{"formula": "RbSrAuTe", "sg": "P4/mmm", "xc": "r2SCAN", "energy of formation [eV/atom]": -1.1}
{"formula": "YHfRu2", "sg": "Fm-3m, cubic", "xc": "r2SCAN", "energy of formation [eV/atom]": -0.6}
{"formula": "Ta49Si15", "sg": "P1", "xc": "r2SCAN", "energy of formation [eV/atom]": -0.4}
{"formula": "IrGe", "sg": "Pnma", "xc": "PBEsol", "energy of formation [eV/atom]": -0.3, "measured": "formation enthalpy = -66.21 kJ/mol (direct synthesis calorimetry)"}
{"formula": "La(O2)F", "sg": "P2_1/m, monoclinic", "case": "nonmagnetic calculation", "xc": "r2SCAN", "energy of formation [eV/atom]": -3.0}
{"formula": "Mg2Sn3Se8", "sg": "P4_332, cubic", "xc": "r2SCAN+rVV10", "energy of formation [eV/atom]": -0.6}
{"formula": "ordered Sn0.1Ge0.7Si0.2", "sg": "P2_1, monoclinic", "xc": "r2SCAN", "energy of formation [eV/atom]": 0.0}
{"formula": "orthorhombic Cr2B", "case": "nonmagnetic calculation", "xc": "r2SCAN", "energy of formation [eV/atom]": -0.2}
{"formula": "Mn3MoN4", "sg": "P6_3/mmc, hexagonal", "xc": "r2SCAN", "energy of formation [eV/atom]": -0.6}
{"formula": "La2BeO4", "sg": "Pnma, orthorhombic", "xc": "HSE06", "energy of formation [eV/atom]": -3.2}
{"formula": "Tl2InGaTe4", "sg": "I-42m", "xc": "r2SCAN+rVV10", "energy of formation [eV/atom]": -0.5}
{"formula": "Ca10(O2)(PO4)6", "sg": "P-6, hexagonal", "case": "nonmagnetic calculation", "xc": "r2SCAN", "energy of formation [eV/atom]": -3.1}